According to LDA, the (001) surface of B1 MnO (8.9 Å thin film) (remark: not the ground state) has a calculated bandgap of 0.00 eV. Measurements on bulk MnO (Fm-3m) find a band gap of 4.1 eV (powder, O K-edge x-ray emission and absorption).
According to GGA-PBE, the (110) surface of tetragonal GeSiC2 (I-42d, no. 122) (11.1 Å thick hydrogen-passivated film) has a calculated bandgap of 2.06 eV.